Calculations on monoclinic Co3Pt8 [C2/m] (in the Co3Ni8 lattice) with GGA-PBEsol yield a density of electronic states g(E) within roughly 0.4 eV on either side of the Fermi level of 1.004 states/eV per atom, a DOS spin polarization near E_F of -5.60 % and a maximum spin magnetic moment on a single atom of 1.363 μB. With SevenNet-0 (machine-learned potential), we obtain for tetragonal Hf2Nb5 [I4/mmm] a formation enthalpy of 0.03 eV atom⁻¹. Calculations on orthorhombic In2GaP2As [Immm] (at a pressure of 15 GPa) with GGA-PBEsol yield a density of electronic states g(E) within roughly 0.2 eV on either side of the Fermi level of 0.439 states/eV per atom. With r²SCAN, we obtain for B2 HfRu [Pm-3m] a crystallographic density D_x of 13.84 g cm⁻³, an avg. NN distance r_NN of 2.793 Å, a lattice parameter a of 3.225 Å and an average of the 8 shortest interatomic distances from the Hf site of 2.793 Å. As measured, it has a = 3.233 Å (diffraction). Calculations on cubic K2CaPbI6 [Fm-3m] (in the K2CaPbBr6 lattice) with GGA-PBEsol yield an electron band mass of 0.34 m0. Calculations on tetragonal Ba2Mo2PO5 [P4/mmm] with GGA-PBEsol (remark: without LO-TO splitting) yield a highest phonon wavenumber at q = 0 (without LO–TO splitting) of 502 1/cm. With r²SCAN+D3(BJ), we obtain for C4H5N3O5 [P-1] (at 2 GPa) (remark: doubtful) a direction-averaged hole mass m_h (harmonic mean) of 2.950 m0. Calculations on orthorhombic BaFePdP2 [F222] with r²SCAN yield a total magnetic moment per atom of 0.00 μ_B/atom. With SCAN+rVV10, we obtain for tetragonal Ti2AuAg [I4/mmm] (remark: doubtful: it includes the strain energy of another functional's geometry) a relative energy E_rel (reference: Pmma structure) of 89.84 meV atom⁻¹. Calculations on Ru3Ag2Co7 [P3m1] with SCAN+rVV10 yield a total magnetic moment per atom of 1.04 μ_B/atom. With PET-MAD-S 1.6 (machine-learned potential), we obtain for tetragonal Sr2ScTaO6 [P4/mmm] a mean atomic volume of 13.3 A^3/atom. Calculations on tetragonal Rb2FeF5 [P4/mmm] (-1.5% uniaxial deformation along [001]) with r²SCAN yield a maximum spin magnetic moment on a single atom of 4.216 μB, an energy relative to the unstrained structure of 1.442 meV atom⁻¹ and a σ_uniaxial (tensile > 0) of -1.519 GPa. When unstrained Rb2FeF5 (Pnma) is measured, the ordered moment is 3.4 μB (for Fe, extrapolated to low temperature, non-collinear, neutron diffraction). With r²SCAN+D3(BJ), we obtain for rhombohedral TaS2 [R-3m] (shear strain of +0.75% between the [11-20] and [0001] directions) an avg. NN distance r_NN of 2.465 Å, a shortest center-to-vertex distance in the Ta coordination polyhedron of 2.465 Å and a maximum first-shell bond length around tantalum of 2.465 Å. Calculations on hexagonal MoN [P63/mmc] (shear strain of +1.5% between the [0001] and [11-20] directions) with HSE yield a density of electronic states g(E) within roughly 0.2 eV on either side of the Fermi level of 0.275 states/eV per atom, an energy relative to the unstrained structure of 1.882 meV atom⁻¹ and a shear component of the stress tensor of 4.060 GPa. With DFT-LDA, we obtain for rhombohedral KRuF6 [R-3] a mean atomic volume of 12.9 A^3/atom. Calculations on tetragonal CO2 [P42/mnm] (at a pressure of 2 GPa) with r²SCAN+D3(BJ) (remark: without LO-TO splitting) yield a highest phonon wavenumber at q = 0 (without LO–TO splitting) of 2375 1/cm. In the lab, CO2 (alpha-CO2 (cubic), Pa-3) shows a highest zone-centre phonon of 2344 cm⁻¹ (film, 65 K, infrared transmission spectroscopy). Calculations on monoclinic Cd4S3Te [C2/c] with r²SCAN (remark: doubtful: it includes the strain energy of another functional's geometry) yield a formation enthalpy of -0.59 eV atom⁻¹. Calculations on Cr3WB4 [Pc] (-1.2% biaxial strain in the (001) plane) with r²SCAN yield a lattice parameter a of 4.149 Å, a cell length b of 4.150 Å, a cell length c of 8.328 Å, a crystallographic density D_x of 9.162 g cm⁻³, an avg. NN distance r_NN of 1.973 Å and a shortest center-to-vertex distance in the W coordination polyhedron of 2.195 Å. Calculations on cubic YTiCl6 [Fm-3m] with GGA-PBEsol yield a total magnetic moment per atom of 0.12 μ_B/atom. Calculations on orthorhombic Ga5Al3PSb7 [Pmm2] with LAK (remark: doubtful: it includes the strain energy of another functional's geometry) yield a formation enthalpy of -0.28 eV atom⁻¹. Calculations on triclinic Cd2Ga2Sn3 [P-1] with GGA-PBEsol yield a bulk modulus B_0 of 52 GPa. With PET-OMat-S (machine-learned potential), we obtain for orthorhombic V11Co [Immm] a G_Hill of 29.71 GPa, an aggregate Young's modulus Y (VRH) of 84.49 GPa, a Poisson's ratio ν_H in the Hill approximation of 0.422, a longitudinal wave speed c_L in a polycrystal of 5.793 km/s, an isotropic aggregate V_S of 2.131 km/s and a Debye temperature Θ_D from the average sound velocity of 305.6 K. With r²SCAN-L, we obtain for cubic MnPtCoGe [F-43m] a density of electronic states g(E) within roughly 0.2 eV on either side of the Fermi level of 0.319 states/eV per atom, an avg. Fermi velocity v_F of 5.314 10⁵ m/s, a DOS spin polarization near E_F of 43.30 % and a maximum spin magnetic moment on a single atom of 3.810 μB. With GGA-PBEsol, we obtain for orthorhombic Fe3Ni [Immm] (in the Fe3Pt lattice) a density of electronic states g(E) within roughly 0.2 eV on either side of the Fermi level of 1.043 states/eV per atom, an avg. Fermi velocity v_F of 2.507 10⁵ m/s, a DOS spin polarization near E_F of -68.04 %, a maximum spin magnetic moment on a single atom of 2.691 μB, a magnetocrystalline anisotropy per atom (positive favours an easy axis over an easy plane) of -0.032 meV atom⁻¹ and a uniaxial magnetocrystalline anisotropy constant K_u (positive for easy axis) of -0.410 MJ/m³.